According to r2SCAN meta-GGA, Pd3Zn2Al [Cmmm] has a reflectance (λ = 450 nm) of 39 %, a reflectance (λ = 550 nm) of 57 %, a reflectance (λ = 633 nm) of 75 % and a reflectance (λ = 650 nm) of 78 %.

According to r2SCAN+rVV10, Ca8Sb5Te [I-4] has a calculated energy band gap of 0.00 eV.

According to r2SCAN+rVV10, PdMnTe2 [R3m] has a ħω_p (intraband, unscreened) of 3.47 eV, a lowest unscreened intraband plasma energy over electric-field directions of 2.38 eV, a ħω of the lowest plasmon of 15.42 eV, a solar absorptance of an opaque sample of 54 %, a fraction of daylight transmitted by a 10-nm-thick film of 54 % and a spectral extent of optical hyperbolicity of 0.00 eV.

At the r2SCAN meta-GGA level, alpha-barium dichromate shows a mean atomic volume of 16.0 Å³/atom. Experimentally, it has a volume of 16.02 Å³/atom (diffraction).

At the r2SCAN meta-GGA level, SrCa3Pd8 [R3m] shows a real part ε_1 of the complex permittivity for 633 nm light of -8.4 and an imaginary relative permittivity (2nk) at 633 nm of 19.

At the r2SCAN meta-GGA level, Mo4Zr2C3As3 [C2/c] shows a N_4d(E_F) of Zr in states/(eV·Zr atom) of 0.28, a N_4d(E_F) of Mo in states/(eV·Mo atom) of 0.93, a N_2p(E_F) of C in states/(eV·C atom) of 0.089, a N_4s(E_F) of As in states/(eV·As atom) of 0.012 and a N_4p(E_F) of As in states/(eV·As atom) of 0.17.

According to r2SCAN meta-GGA, AuCuRb2H6 [I4/mmm] has an energy above the hull (EAH) of 46 meV atom⁻¹, an energy of cohesion of 2.44 eV atom⁻¹, a theoretical density of 4.82 g cm⁻³ and a formation energy with SOC of -0.165 eV atom⁻¹.

At the r2SCAN meta-GGA level, BaCs2P2O7 [P21/c] shows a mean net atomic charge of Cs from Bader analysis of 0.89 e, a mean net atomic charge of Ba from Bader analysis of 1.70 e, a mean net atomic charge of P from Bader analysis of 3.84 e and a mean net atomic charge of O from Bader analysis of -1.59 e.

According to r2SCAN+rVV10, PdCu2Cs2Br6 [C2/m] has a magnitude of the Cu quadrupole coupling constant of 47.7 MHz and a highest pure quadrupole resonance frequency of copper of 24.0 MHz.

At the r2SCAN+rVV10 shifted to the HSE06 gap level, USc3Tl3S8 [R-3m] shows an ordinary index n_o at 589 nm (E ⊥ c) of 2.90 and a n_c(589 nm) of 2.73.

According to r2SCAN meta-GGA, Ir4Ni5Si4 [I4/m] has a N_3d(E_F) of Ni in states/(eV·Ni atom) of 0.68, a N_5d(E_F) of Ir in states/(eV·Ir atom) of 0.66 and a N_3p(E_F) of Si in states/(eV·Si atom) of 0.22.

At the r2SCAN meta-GGA level, Sc4C2TeSe [P-6m2] shows an electronic density of states N(E_F) with SO coupling of 0.19 per eV per atom.

According to r2SCAN shifted to the HSE06 gap, ReCa4N5 [I4] has an ordinary index n_o at 589 nm (E ⊥ c) of 3.25 and a n_c(589 nm) of 2.56.

At the r2SCAN+U level, Ni2Ca3Si4O14 [C2/c] shows a depth of the opposite-spin VBM below the overall VBM of 0.01 eV and a spin splitting between the conduction band edges of 1.58 eV.

At the r2SCAN meta-GGA level, AlNiTiLi [F-43m] shows a m_e* of 1.80 m_e.

According to r2SCAN meta-GGA, LaPd2Zn2 [C2/m] has a mean net atomic charge of La from Bader analysis of 1.60 e, a mean net atomic charge of Pd from Bader analysis of -0.80 e and a mean net atomic charge of Zn from Bader analysis of 0.00 e.

At the r2SCAN meta-GGA level, Y2RhAs2 [P63/mmc] shows a reflectance (λ = 450 nm) of 33 %, a reflectance (λ = 550 nm) of 30 %, a reflectance (λ = 633 nm) of 34 % and a reflectance (λ = 650 nm) of 33 %.

At the r2SCAN+rVV10 level, Bi8Ni3Ca4 [P-4m2] shows a plasma energy of 4.92 eV, a root-mean-square Fermi velocity of 6.45 ×10⁵ m/s, a product of electrical resistivity ρ and carrier mean free path λ of 15.3 ×10⁻¹⁶ Ω m², a smallest intraband plasma frequency of 1.45 eV, a maximum plasma energy ħω_p of 5.93 eV and a figure of merit ρλ along the optimal transport axis of 10.8 ×10⁻¹⁶ Ω m².

At the r2SCAN meta-GGA level, Ir4Eu3Ge4 [I-43m] shows an Ir–Ge nearest-neighbor distance of 2.38 angstrom and a Eu–Ge nearest-neighbor distance of 3.14 angstrom.

According to r2SCAN+rVV10, MnCd3S4 [P-43m] has a Néel temperature T_N of 8.0 K, a magnetic transition temperature (MFA) of 18 K, a θ_CW of -53 K and a magnon bandwidth of 3.5 meV.

At the r2SCAN meta-GGA level, GaMn2C MAX phase shows a ratio of absorption cross-section to particle volume for a small sphere suspended in water at wavelengths of 400 to 700 nm of 12 μm²/μm³ and a ratio of absorption cross-section to particle volume for a small sphere suspended in water at wavelengths of 700 to 1350 nm of 3.9 μm²/μm³.

According to r2SCAN meta-GGA, MoLaBO6 [P21/c] has a B–O nearest-neighbor distance of 1.33 angstrom, a Mo–O nearest-neighbor distance of 1.75 angstrom and a La–O nearest-neighbor distance of 2.44 angstrom.

According to r2SCAN+U, MnCo3O8 [P63mc] has a calculated lowest direct bandgap of 1.41 eV.

At the r2SCAN+U level, Co3P4O14 [P21/c] shows a number of electrons in occupied 3d states per Co atom of 6.9, a DOS-weighted average of E − E_VBM over occupied Co 3d states of -4.34 eV, a number of electrons in occupied 3p states per P atom of 1.1, a DOS-weighted average of E − E_VBM over occupied P 3p states of -6.16 eV, a number of electrons in occupied 2p states per O atom of 5.0 and a DOS-weighted average of E − E_VBM over occupied O 2p states of -3.80 eV.